Simulation summary

| compound | symmetry | case | theory | remark | mean atomic volume [Å³/atom] | observed |
|---|---|---|---|---|---|---|
| HfSnC2O8 | I-4m2 | 1.5 GPa | DFT-PBEsol | - | 9.2 | - |
| cubic TlBr | Pm-3m | - | DFT-PBEsol | - | 30.0 | volume 31.52 Å³/atom (diffraction) |
| Sr2CaO3 | P-3m1 | +2.4% (0001) biaxial strain | rigid-ion Morse (force field) | - | 16.2 | - |
| CsLiCrO4 | F-43m | +3% biaxial strain in the (111) plane | AM05 | - | 20.5 | - |
| ZrGa3 | I4/mmm | - | DFT-PBE | - | 17.6 | volume 17.21 Å³/atom (diffraction) |
| 2H-ZnSe | - | - | PBE+D3(BJ) | - | 22.9 | volume 22.39 Å³/atom (diffraction) |
| anti-Ruddlesden-Popper Sr4Sb2O | I4/mmm | - | MACE-MPA-0 (machine-learned potential) | - | 31.0 | - |
| Rb2CaH4 | I4/mmm | -2% biaxial strain in the (110) plane | DFT-r2SCAN | - | 20.6 | unstrained Rb2CaH4 (I4/mmm): volume 21.57 Å³/atom (diffraction) |
| Al4O5 | Cmcm | - | DFT-PBEsol | - | 10.3 | - |
| hexagonal WO3 | P6/mmm | -2% (10-10) biaxial strain | SevenNet-0 (machine-learned potential) | - | 15.2 | unstrained WO3 (P6/mmm): volume 14.99 Å³/atom (diffraction) |
| CdPtF6 | R-3m | - | DFT-PBEsol | doubtful | 16.1 | CdPtF6 (R-3): volume 13.82 Å³/atom (diffraction) |
| NiAuSn8 | C222 | -2.25% axial strain in the [010] direction | DFT-PBEsol | - | 23.2 | - |
| Ta2O5 | Pbam | -3% (001) biaxial strain | DFT-PBEsol | - | 16.3 | unstrained Ta2O5 (Pmmm): volume 12.73 Å³/atom (diffraction) |
| rock-salt PbSe | Fm-3m | - | revPBE | - | 30.7 | volume 28.71 Å³/atom (diffraction) |
| NbW2Mo2 | Fmmm | -1% axial strain in the [100] direction | DFT-PBE | - | 16.3 | - |
| anatase TiO2 | I41/amd | +1.2% biaxial strain in the (001) plane | DFT-PBEsol | - | 11.5 | unstrained TiO2 (I41/amd): volume 11.37 Å³/atom (298 K, diffraction) |